DFT results

PET-OMat-S (machine-learned potential) gives Cr6InSi (Pm-3) (-1% biaxial strain in the (001) plane) an atomic volume of 12.6 Å³ per atom.
DFT-PBEsol gives GaAlLi₂K₄P₄ (I222, no. 23) (under an applied pressure of 6 GPa) an atomic volume of 19.7 Å³ per atom.
r2SCAN+D3(BJ) predicts that C₆N₆O₃ (P2₁, no. 4) ((001) in-plane biaxial strain of +2.25%) has an atomic volume of 13.2 Å³ per atom.
DFT-r2SCAN gives AlCr₄ (I4/m, no. 87) an atomic volume of 11.8 Å³ per atom.
DFT-r2SCAN gives LaYO3 (Pm-3m) an atomic volume of 15.8 Å³ per atom.
DFT-PBEsol predicts that Cu₄Si₂TeSe₅ (Cm, no. 8) has an atomic volume of 21.1 Å³ per atom.
HISS gives Pt₂La₈Se₂TeS₃ (C2/m, no. 12) ((100) in-plane biaxial strain of -0.75%) an atomic volume of 27.7 Å³ per atom.
BEEF-vdW gives SnCoO₃ (R-3, no. 148) (uniaxial strain ε = -3% along [0001]) an atomic volume of 11.7 Å³ per atom.
sX-LDA gives C₄H₈N₂OS (P2₁/c, no. 14) (under an applied pressure of 4 GPa) an atomic volume of 7.5 Å³ per atom. In the lab, C4H8N2OS (P21/c) at ambient pressure shows a volume of 10.29 Å³/atom (298 K, diffraction).
DFT-PBEsol gives CdZn2O3 (P3m1) (+1.5% biaxial strain in the (10-10) plane) an atomic volume of 13.2 Å³ per atom.
TM gives MnSi2 (P4/mmm) an atomic volume of 12.9 Å³ per atom.
DFT-r2SCAN gives Pd₉MnV₂ (P4/mmm, no. 123) an atomic volume of 14.6 Å³ per atom.
DFT-PBEsol predicts that h-Al₂Ti (under an applied pressure of 6 GPa) has an atomic volume of 14.8 Å³ per atom. When Al2Ti (Cmmm) at ambient pressure is measured, the volume is 16.09 Å³/atom (diffraction).
GFN1-xTB (tight binding) predicts that Al₃P₂As (C2/c, no. 15) has an atomic volume of 16.9 Å³ per atom.
DFT-r2SCAN gives Ga₃Cr₇ (C2/m, no. 12) (remark: doubtful) an atomic volume of 14.1 Å³ per atom.
TM predicts that Ga3Al3P4N2 (P3m1) (remark: doubtful: the cell isn't fully relaxed) has an atomic volume of 16.7 Å³ per atom.
DFT-PBEsol predicts that TiScCaBaO₆ (F-43m, no. 216) has an atomic volume of 12.8 Å³ per atom.
DFT (LDA) predicts that GeH₄ (P2₁2₁2₁, no. 19) has an atomic volume of 10.4 Å³ per atom.
DFT (LDA) gives LiLuNiPb (F-43m) an atomic volume of 16.2 Å³ per atom.
PET-OMat-S (machine-learned potential) predicts that PtRh₆ (C2/m, no. 12) (uniaxial strain ε = +1.6% along [010]) has an atomic volume of 14.3 Å³ per atom.
vdW-DF-cx predicts that PdSBr (C2/m, no. 12) ((001) in-plane biaxial strain of +1.5%) has an atomic volume of 22.1 Å³ per atom.
PET-MAD-S 1.6 (machine-learned potential) gives CsRb3P2I10 (Pmm2) an atomic volume of 45.7 Å³ per atom.
TM gives wolframite-type WMgO₄ (uniaxial strain ε = -0.5% along [010]) an atomic volume of 10.9 Å³ per atom. In experiments on unstrained WMgO4 (P2/c), the volume is 11.00 Å³/atom (diffraction).
DFT-PBEsol gives Al7Sb5As2 (R3m) (at 1.5 GPa) an atomic volume of 26.8 Å³ per atom.
DFT-PBEsol predicts that Ag₃Ge (P6₃/mmc, no. 194) has an atomic volume of 16.8 Å³ per atom.
rev-vdW-DF2 gives GaV₂Cl₆ (C2/m, no. 12) an atomic volume of 23.0 Å³ per atom.
DFT-PBEsol gives MoCrN₂ (P4/mmm, no. 123) (under an applied pressure of 6 GPa) an atomic volume of 9.1 Å³ per atom.
optB86b-vdW+U predicts that Mn₂GeCl₆ (C2/m, no. 12) (parallel spin configuration) has an atomic volume of 23.9 Å³ per atom.
r2SCAN+rVV10 predicts that Al₄CuCoO₈ (F-43m, no. 216) has an atomic volume of 9.4 Å³ per atom.
DFT-r2SCAN predicts that MnCu₂SiSe₄ (I-42m, no. 121) has an atomic volume of 21.7 Å³ per atom.
DFT (LDA) gives HfSiSe (P4/nmm, no. 129) an atomic volume of 17.2 Å³ per atom. Experimentally, it has a volume of 18.27 Å³/atom (diffraction).
r2SCAN+D3(BJ)-ATM gives C₂₀H₁₂As₄S₄ (C2/c, no. 15) an atomic volume of 13.8 Å³ per atom.